First-principles data

Sr7Pb2Be6Ti8O31 [P2] by r2SCAN => theoretical band gap Eg 2.4 eV
orthorhombic CaRh2O4 [Pnma, No. 62] by HSE06 => theoretical band gap Eg 2.8 eV
trigonal ordered Ta0.5Nb0.5N [P-3m1, No. 164] by r2SCAN => theoretical band gap Eg 0.0 eV
monoclinic SbICl2 [P2_1/m, No. 11] by HSE06+D3 => theoretical band gap Eg 3.5 eV
BaPd2O3 [I41/amd] by r2SCAN => theoretical band gap Eg 1.2 eV
tetragonal NbTc4Si3 [I4/mcm, No. 140] by r2SCAN => theoretical band gap Eg 0.0 eV
Pb3MgSeS3 [I-43m] by r2SCAN+rVV10 => theoretical band gap Eg 1.4 eV
zircon lutetium vanadate by HSE06 => theoretical band gap Eg 4.5 eV [observed: band gap 3.76 eV (optical absorption)]